Simulation summary

1. orthorhombic InGa₃As₂Bi₂ (No. 25), lattice parameters set to InGa₃As₂Sb₂ values: DFT-PBEsol near-Fermi-level density of states (DOS, window half-width ≈ 0.2 eV) 0.050 states/eV per atom
2. orthorhombic Zr₂VGe₆ (No. 21): BLYP near-Fermi-level density of states (DOS, window half-width ≈ 0.2 eV) 0.460 states/eV per atom
3. orthorhombic NbCo₂B₄ (No. 71): hybrid DFT (HSE06) near-Fermi-level density of states (DOS, window half-width ≈ 0.2 eV) 0.190 states/eV per atom
4. hexagonal VPtGa (No. 194): DFT-PBEsol (remark: not the ground state; doubtful) near-Fermi-level density of states (DOS, window half-width ≈ 0.2 eV) 1.044 states/eV per atom
5. monoclinic Fe₇Ni₃ (No. 12), +2% strain along the [001] axis, no transverse cell relaxation: BEEF-vdW near-Fermi-level density of states (DOS, window half-width ≈ 0.2 eV) 0.971 states/eV per atom, degree of spin polarisation around EF -48.55 %, max. atomic spin moment ms 2.520 Bohr magnetons
6. monoclinic Pd₅Ag (No. 12), (001) in-plane biaxial strain of +2%, no out-of-plane cell relaxation: r2SCAN-L near-Fermi-level density of states (DOS, window half-width ≈ 0.2 eV) 1.754 states/eV per atom
7. tetragonal Ti₂Nb₃Co₅ (No. 123), lattice parameters set to Ti₂Nb₃Ru₅ values: PBEsol+SOC near-Fermi-level density of states (DOS, window half-width ≈ 0.2 eV) 1.097 states/eV per atom, max. atomic spin moment ms 1.453 Bohr magnetons, max. abs. orbital moment on a single atom 0.077 Bohr magnetons
8. orthorhombic WV₂CrN₄ (No. 65): N12 near-Fermi-level density of states (DOS, window half-width ≈ 0.2 eV) 0.747 states/eV per atom, degree of spin polarisation around EF -8.31 %, max. atomic spin moment ms 2.013 Bohr magnetons
9. tetragonal Ti₅Pt₃ (No. 115): DFT-PBEsol near-Fermi-level density of states (DOS, window half-width ≈ 0.2 eV) 0.749 states/eV per atom
10. monoclinic HfNb₂Si₃Ge₃ (No. 5): DFT (r2SCAN) near-Fermi-level density of states (DOS, window half-width ≈ 0.2 eV) 0.223 states/eV per atom
11. tetragonal PdInSb₄ (No. 123): vdW-DF2 near-Fermi-level density of states (DOS, window half-width ≈ 0.2 eV) 0.447 states/eV per atom
12. cubic Pd₂CuSn (No. 225): hybrid DFT (HSE06) near-Fermi-level density of states (DOS, window half-width ≈ 0.2 eV) 0.296 states/eV per atom, mean Fermi speed 11.88 10⁵ m/s
13. monoclinic Nb₂ZrSe₆ (No. 12): HSE06+D3(BJ) near-Fermi-level density of states (DOS, window half-width ≈ 0.2 eV) 0.416 states/eV per atom
14. tetragonal Nb₂Ge (No. 140): DFT-PBEsol near-Fermi-level density of states (DOS, window half-width ≈ 0.2 eV) 0.680 states/eV per atom, isotropic shear modulus μ (Hill approximation) 95.94 GPa, Hill-averaged Young's modulus 246.9 GPa, elastic constant C11 309.2 GPa, elastic constant C12 139.1 GPa, elastic constant C13 140.8 GPa
15. cubic Pt₆GaSn (No. 225), 9 GPa: hybrid DFT (HSE06) near-Fermi-level density of states (DOS, window half-width ≈ 0.2 eV) 0.344 states/eV per atom
16. tetragonal La₂AlO₂ (No. 139), lattice parameters set to La₂InO₂ values: HSEsol+SOC near-Fermi-level density of states (DOS, window half-width ≈ 0.2 eV) 0.646 states/eV per atom
17. hexagonal LaZnAl (No. 186), under +1.12% shear between [11-20] and [1-100]: DFT-PBEsol (remark: doubtful: the average over energy may be far from the value at the Fermi level itself, and can even change the other way) near-Fermi-level density of states (DOS, window half-width ≈ 0.2 eV) 0.268 states/eV per atom
18. orthorhombic CaLaPd₂Si₄ (No. 38): N12 near-Fermi-level density of states (DOS, window half-width ≈ 0.2 eV) 0.416 states/eV per atom
19. Ca3ScPt4 (P4/mmm): PBEsol+SOC (remark: doubtful) near-Fermi-level density of states (DOS, window half-width ≈ 0.2 eV) 0.501 states/eV per atom
20. trigonal Ni₂CuAl₃ (No. 156): mBEEF near-Fermi-level density of states (DOS, window half-width ≈ 0.2 eV) 0.409 states/eV per atom
21. orthorhombic Ga₂AlN₂As (No. 44): rMS-RPBEl near-Fermi-level density of states (DOS, window half-width ≈ 0.2 eV) 0.086 states/eV per atom
22. monoclinic TaNbPdSe₆ (No. 8): MS-B86bl near-Fermi-level density of states (DOS, window half-width ≈ 0.2 eV) 0.153 states/eV per atom
23. L12-ordered Fe₃Pt, +0.5% biaxial strain parallel to (111): DFT (LDA) near-Fermi-level density of states (DOS, window half-width ≈ 0.2 eV) 1.341 states/eV per atom, mean Fermi speed 2.803 10⁵ m/s, degree of spin polarisation around EF -30.01 %, max. atomic spin moment ms 2.567 Bohr magnetons [experiment: unstrained Fe3Pt (Pm-3m): ordered moment = 2.7 μB (for Fe)]
24. rhombohedral Mg₂LaAu₂Ga₂ (No. 166): DFT-PBEsol near-Fermi-level density of states (DOS, window half-width ≈ 0.2 eV) 0.689 states/eV per atom